DFT results

CdPb3Se4 (cadmium lead selenide) (I-42m); B3PW91; volume per atom: 37.5 A^3/atom
intermetallic MoOs3 (Pmmn), -0.75% isotropic strain within the (100) plane; HSE06; volume per atom: 14.0 A^3/atom
TaNi2B4 (tantalum nickel boride) (Immm), pressure: 1.5 GPa; PBEsol; volume per atom: 8.4 A^3/atom
intermetallic Ca2FeRh3 (R-3m); SevenNet-0 (machine-learned potential) (remark: not the ground state); volume per atom: 17.7 A^3/atom
BeCu2PbTe4 (beryllium copper lead telluride) (Fmm2); PBEsol; volume per atom: 27.0 A^3/atom
cobalt phosphoselenide (P21/c), -1.2% isotropic strain within the (100) plane; PBEsol; volume per atom: 14.2 A^3/atom
CsNbN2 (cesium niobium nitride) (Fd-3m); LDA; volume per atom: 21.8 A^3/atom
intermetallic InTa3Bi5 (P6/mmm); PBEsol; volume per atom: 27.9 A^3/atom
Heusler MnCo2Sb (Fm-3m); PBEsol; volume per atom: 13.0 A^3/atom
HfZr3P4 (hafnium zirconium phosphide) (P-6m2); PET-OMAD-S (machine-learned potential); volume per atom: 18.0 A^3/atom
In3Se4 (indium selenide) (R-3m), pressure: 4 GPa; BEEF-vdW; volume per atom: 24.7 A^3/atom
calcium magnesium oxide (Pmmn); r2SCAN; volume per atom: 11.6 A^3/atom
intermetallic Pd3Sn7 (Im-3m); PET-OMat-S (machine-learned potential); volume per atom: 23.3 A^3/atom
InAl6P7 (indium aluminum phosphide) (R3m); PBEsol; volume per atom: 21.1 A^3/atom
NbTiSn2Se8 (C2/m); r2SCAN; volume per atom: 25.9 A^3/atom
orthorhombic SrCuO2, uniaxial strain ε = -3.6% along [001]; PBEsol; volume per atom: 13.9 A^3/atom
C4H4O2 (P21), +3% isotropic strain within the (001) plane; rVV10; volume per atom: 10.2 A^3/atom [experiment: unstrained C4H4O2 (P21): volume 10.67 Å³/atom (226 K, diffraction)]
Ag2ZnSnS3Te (Cm), ordered, space group Cm, 67% unlike pairs; r2SCAN; volume per atom: 24.9 A^3/atom
Li2CdSiS2Se2 (Cc); r2SCAN; volume per atom: 22.1 A^3/atom
thortveitite (scandium disilicate) (C2/m); PBEsol; volume per atom: 11.5 A^3/atom [experiment: volume 11.47 Å³/atom (diffraction)]
BiI2 (bismuth iodide) (C2/m); HSE06+D3(BJ); volume per atom: 38.3 A^3/atom
InAl4N2As3 (I-4m2); PBEsol; volume per atom: 17.6 A^3/atom
intermetallic Cu3Au2AgPb2 (Amm2); PBEsol; volume per atom: 18.3 A^3/atom
wurtzite indium antimonide; PBEsol; volume per atom: 34.5 A^3/atom [experiment: InSb (F-43m): volume 34.12 Å³/atom (diffraction)]
C2H6N4Se2 (P21/c); rVV10; volume per atom: 11.4 A^3/atom
C10H6Se2 (P-1), pressure: 1.5 GPa; rVV10; volume per atom: 10.7 A^3/atom [experiment: C10H6Se2 (P-1) at ambient pressure: volume 12.25 Å³/atom (298 K, diffraction)]
intermetallic Sr3Tl (P4/mmm); PBEsol; volume per atom: 42.4 A^3/atom
NaCl-type chromium monocarbide; MACE-MPA-0 (machine-learned potential); volume per atom: 8.1 A^3/atom
ZnSc2O (zinc scandium oxide) (R-3m); BEEF-vdW; volume per atom: 15.7 A^3/atom
intermetallic Co3Ag3Sn2 (P-4m2); r2SCAN (remark: doubtful); volume per atom: 16.2 A^3/atom
Cs2MgSnSe4 (cesium magnesium tin selenide) (I-42m); HSE06; volume per atom: 33.9 A^3/atom
Pt2Al (P63/mmc); LDA; volume per atom: 14.4 A^3/atom